Calculations on LaMnIn₅ (P4/mmm, No. 123) with DFT (PBEsol) yield a lattice constant a of 4.666 Å, a lattice constant c of 7.602 Å, a density of 7.705 g/cm³, a mean distance to the nearest neighbour of 2.912 Å, a shortest distance from Mn to its first shell of neighbours of 2.759 Å and a longest distance from Mn to its first shell of neighbours of 2.759 Å. With r2SCAN+D3(BJ), we obtain for 1T-PtSe2 (P-3m1) (+1.5% biaxial strain in the (0001) plane) a lattice constant a of 3.789 Å, a lattice constant c of 5.024 Å, a density of 9.385 g/cm³, a mean distance to the nearest neighbour of 2.527 Å, a shortest distance from Se to its first shell of neighbours of 2.527 Å and a longest distance from Se to its first shell of neighbours of 2.527 Å. In experiments on unstrained PtSe2 (Cd(OH)2 type, P-3m1), a = 3.728, c = 5.081 Å (293 K, X-ray powder diffraction). In experiments on unstrained PtSe2 (P-3m1), the density is 9.53 g/cm³. Calculations on LaAlTeSe (Pm, No. 6) (uniaxial strain ε = -1.5% along [010]) with HSE06 hybrid DFT yield a lattice constant a of 4.399 Å, a lattice constant b of 12.71 Å, a lattice constant c of 6.146 Å, a density of 5.750 g/cm³, a mean distance to the nearest neighbour of 2.724 Å and a shortest distance from Se to its first shell of neighbours of 2.473 Å. With r2SCAN+D3(BJ), we obtain for Mo₃ReS₆Te₂ (Imm2, No. 44) (under biaxial strain of -0.75% in the (010) plane) a lattice constant a of 3.203 Å, a lattice constant b of 26.02 Å, a lattice constant c of 5.577 Å, a density of 6.586 g/cm³, a mean distance to the nearest neighbour of 2.449 Å and a shortest distance from Re to its first shell of neighbours of 2.405 Å. Calculations on Hf₂Pt₂GaBi (Fdd2, No. 43) with r2SCAN meta-GGA yield a lattice constant a of 8.938 Å, a lattice constant b of 8.947 Å, a lattice constant c of 12.58 Å, a density of 13.55 g/cm³ and a mean distance to the nearest neighbour of 2.666 Å. Calculations on 3R-NbS₂ with r2SCAN+D3(BJ) yield a lattice constant a of 3.332 Å, a lattice constant c of 18.18 Å, a density of 4.474 g/cm³, a mean distance to the nearest neighbour of 2.472 Å and a shortest distance from Nb to another atom of 2.470 Å. As measured, NbS2 (R3m) has a = 3.33, c = 17.81 Å (rhombohedral) and a density of 4.4 g/cm³ (rhombohedral, 298 K). Calculations on Zr₂InTe₄ (P2/m, No. 10) with r2SCAN meta-GGA yield a lattice constant a of 6.966 Å, a lattice constant b of 4.017 Å, a lattice constant c of 8.532 Å, a density of 5.619 g/cm³, a mean distance to the nearest neighbour of 2.984 Å and a β of the conventional cell of 91.14 °. With DFT (PBEsol), we obtain for CaCuF₆ (C2/m, No. 12) a lattice constant a of 6.016 Å, a lattice constant b of 6.659 Å, a lattice constant c of 4.977 Å, a density of 3.872 g/cm³, a mean distance to the nearest neighbour of 1.914 Å and a β of the conventional cell of 110.6 °. With r2SCAN meta-GGA, we obtain for Hf5AlRh4 (P4/mmm) (at 6 GPa) a lattice constant a of 3.314 Å, a lattice constant c of 15.31 Å, a density of 13.15 g/cm³, a mean distance to the nearest neighbour of 2.786 Å, a shortest distance from Al to its first shell of neighbours of 2.839 Å and a longest distance from Al to its first shell of neighbours of 3.314 Å. With r2SCAN meta-GGA, we obtain for CoAuInSb (P2/m) a lattice constant a of 5.303 Å, a lattice constant b of 4.053 Å, a lattice constant c of 7.360 Å, a density of 10.36 g/cm³, a mean distance to the nearest neighbour of 2.639 Å and a β of the conventional cell of 93.53 °. With r2SCAN meta-GGA, we obtain for TiWAl6 (C2/m) (+0.5% uniaxial strain along [100]) a lattice constant a of 9.252 Å, a lattice constant b of 3.773 Å, a lattice constant c of 7.631 Å, a density of 5.391 g/cm³, a mean distance to the nearest neighbour of 2.679 Å and a shortest distance from Ti to its first shell of neighbours of 2.681 Å. Calculations on Cd₄MnS₄Se (I4̄, No. 82) (moments aligned ferromagnetically) with r2SCAN meta-GGA yield a lattice constant a of 9.290 Å, a lattice constant c of 5.870 Å, a density of 4.666 g/cm³ and a mean distance to the nearest neighbour of 2.497 Å. With r2SCAN+D3(BJ), we obtain for C4H6N4O3S2 (P-1) a lattice constant a of 5.238 Å, a lattice constant b of 8.816 Å, a lattice constant c of 9.224 Å, a density of 1.857 g/cm³, a mean distance to the nearest neighbour of 1.223 Å and a shortest distance from H to its first shell of neighbours of 1.021 Å. As measured, C4H6N4O3S2 (P-1) has a = 5.318, b = 9.065, c = 9.43 Å (single crystal, single-crystal X-ray diffraction, on the paper's own axes). Calculations on Ag₃PSe₄ (Pmn2₁, No. 31) with DFT (PBEsol) yield a lattice constant a of 7.848 Å, a lattice constant b of 7.268 Å, a lattice constant c of 6.539 Å, a density of 5.970 g/cm³ and a mean distance to the nearest neighbour of 2.370 Å. Calculations on SrCaSnPbTe₄ (P2/m, No. 10) (uniaxial strain ε = +1% along [010]) with HSE06 hybrid DFT yield a lattice constant a of 7.944 Å, a lattice constant b of 4.639 Å, a lattice constant c of 7.987 Å, a density of 5.772 g/cm³, a mean distance to the nearest neighbour of 3.229 Å and a shortest distance from Pb to its first shell of neighbours of 3.293 Å. Calculations on ordered Ge₁.₅Si₁.₅C (Pm, No. 6) (under biaxial strain of +0.5% in the (001) plane) with r2SCAN meta-GGA yield a lattice constant a of 5.978 Å, a lattice constant b of 3.532 Å, a lattice constant c of 6.184 Å, a density of 4.149 g/cm³, a mean distance to the nearest neighbour of 1.993 Å and a shortest distance from C to its first shell of neighbours of 1.581 Å. Calculations on ordered Sn₀.₂₅Ge₀.₆₂₅Si₀.₁₂₅ (Pmm2, No. 25) with r2SCAN meta-GGA yield a lattice constant a of 4.150 Å, a lattice constant b of 4.156 Å, a lattice constant c of 11.77 Å, a density of 5.145 g/cm³ and a mean distance to the nearest neighbour of 2.509 Å. Calculations on Y₂Ni₄In₃ (P3̄m1, No. 164) with DFT (PBEsol) yield a lattice constant a of 4.530 Å, a lattice constant c of 8.747 Å, a density of 8.086 g/cm³ and a mean distance to the nearest neighbour of 2.588 Å. With r2SCAN meta-GGA, we obtain for MgInBr₃ (Pnma, No. 62) a lattice constant a of 9.604 Å, a lattice constant b of 3.949 Å, a lattice constant c of 15.47 Å, a density of 4.288 g/cm³ and a mean distance to the nearest neighbour of 2.747 Å. In the lab, MgInBr3 (Pnma) shows a = 9.44, b = 3.954, c = 15.374 Å (diffraction, on the paper's own axes). Calculations on Rh₇Ag (Fm3̄m, No. 225) with r2SCAN meta-GGA yield a lattice constant a of 7.670 Å, a density of 12.19 g/cm³, a mean distance to the nearest neighbour of 2.712 Å, a shortest distance from Rh to its first shell of neighbours of 2.712 Å and a longest distance from Rh to its first shell of neighbours of 2.712 Å. With r2SCAN meta-GGA, we obtain for ordered Hf₀.₅Ti₀.₅VSi₂ (Pmmm, No. 47) a lattice constant a of 3.514 Å, a lattice constant b of 4.304 Å, a lattice constant c of 7.562 Å, a density of 6.397 g/cm³ and a mean distance to the nearest neighbour of 2.558 Å. Calculations on ordered RhSbSe₀.₂₅S₀.₇₅ (R3, No. 146) (under biaxial strain of -1.5% in the (0001) plane) with HSE06 hybrid DFT yield a lattice constant a of 8.467 Å, a lattice constant c of 10.56 Å, a density of 8.162 g/cm³, a mean distance to the nearest neighbour of 2.462 Å, a shortest distance from Sb to its first shell of neighbours of 2.480 Å and a longest distance from Sb to its first shell of neighbours of 2.588 Å. With DFT (PBEsol), we obtain for La₂YCu₃O₆ (C2/m, No. 12) (under biaxial strain of +1.5% in the (001) plane) a lattice constant a of 15.82 Å, a lattice constant b of 3.767 Å, a lattice constant c of 6.918 Å, a density of 5.330 g/cm³, a mean distance to the nearest neighbour of 1.940 Å and a shortest distance from O to its first shell of neighbours of 1.797 Å. Calculations on B1 CdTe (under biaxial strain of -1.5% in the (111) plane) with r2SCAN meta-GGA yield a lattice constant a of 6.057 Å, a density of 7.180 g/cm³, a mean distance to the nearest neighbour of 3.028 Å, a shortest distance from Cd to its first shell of neighbours of 3.028 Å, a longest distance from Cd to its first shell of neighbours of 3.028 Å and a strain normal to the (111) plane of 1.592 %. Experiment gives unstrained CdTe (cubic, F-43m) a density of 5.85 g/cm³. Calculations on C₂₅H₂₀BrNO₃ (P1, No. 1) with rVV10 yield a lattice constant a of 7.052 Å, a lattice constant b of 10.03 Å, a lattice constant c of 15.94 Å, a density of 1.514 g/cm³, a mean distance to the nearest neighbour of 1.169 Å and a shortest distance from H to its first shell of neighbours of 1.084 Å. With r2SCAN meta-GGA, we obtain for ordered Sr₀.₅Ca₀.₅Ni₄Sn₂ (I422, No. 97) (under biaxial strain of +0.8% in the (110) plane) a lattice constant a of 7.741 Å, a lattice constant c of 7.813 Å, a density of 7.606 g/cm³, a mean distance to the nearest neighbour of 2.591 Å, a shortest distance from Ca to its first shell of neighbours of 3.031 Å and a longest distance from Ca to its first shell of neighbours of 3.086 Å. Calculations on RuRh (P-3m1) (+3% uniaxial strain along [11-20]) with r2SCAN meta-GGA yield a lattice constant a of 2.711 Å, a lattice constant c of 17.12 Å, a density of 12.21 g/cm³, a mean distance to the nearest neighbour of 2.632 Å, a shortest distance from Ru to its first shell of neighbours of 2.612 Å and a longest distance from Ru to its first shell of neighbours of 2.789 Å. With DFT (PBEsol), we obtain for MnFe₆Al₅ (Cmmm, No. 65) (under biaxial strain of -2% in the (001) plane) a lattice constant a of 3.920 Å, a lattice constant b of 11.76 Å, a lattice constant c of 5.767 Å, a density of 6.560 g/cm³, a mean distance to the nearest neighbour of 2.413 Å and a shortest distance from Mn to its first shell of neighbours of 2.405 Å. Calculations on hexagonal WSi₂ (P6₂22, No. 180) (uniaxial strain ε = +1% along [0001]) with r2SCAN meta-GGA yield a lattice constant a of 4.569 Å, a lattice constant c of 6.678 Å, a density of 9.903 g/cm³, a mean distance to the nearest neighbour of 2.581 Å, a shortest distance from W to its first shell of neighbours of 2.593 Å and a longest distance from W to its first shell of neighbours of 2.662 Å. As measured, unstrained WSi2 (CrSi2 type (C40), P6222) has a density of 10.12 g/cm³ (X-ray density). As measured, unstrained WSi2 (hexagonal, P6222) has a = 4.614, c = 6.414 Å. Calculations on SrIr₂In₉ (P6/mmm, No. 191) with r2SCAN meta-GGA yield a lattice constant a of 8.936 Å, a lattice constant c of 4.254 Å, a density of 8.498 g/cm³, a mean distance to the nearest neighbour of 2.847 Å, a shortest distance from Sr to its first shell of neighbours of 3.824 Å and a longest distance from Sr to its first shell of neighbours of 4.468 Å. With r2SCAN+rVV10, we obtain for NbW₂MoS₈ (P3m1, No. 156) a lattice constant a of 3.212 Å, a lattice constant c of 24.76 Å, a density of 6.104 g/cm³, a mean distance to the nearest neighbour of 2.422 Å, a shortest distance from S to its first shell of neighbours of 2.412 Å and a longest distance from S to its first shell of neighbours of 2.447 Å. Calculations on HgBr2 (Cmc21) (at 1.5 GPa) with r2SCAN+D3(BJ) (remark: doubtful) yield a lattice constant a of 4.214 Å, a lattice constant b of 6.832 Å, a density of 6.839 g/cm³, a mean distance to the nearest neighbour of 2.532 Å, a shortest distance from Br to its first shell of neighbours of 2.532 Å and a longest distance from Br to its first shell of neighbours of 2.533 Å. As measured, HgBr2 (Cmc21) has a = 4.628, b = 6.802, c = 12.476 Å (on the paper's own axes). As measured, HgBr2 (Cmc21) at ambient pressure has a density of 6.11 g/cm³ (298 K).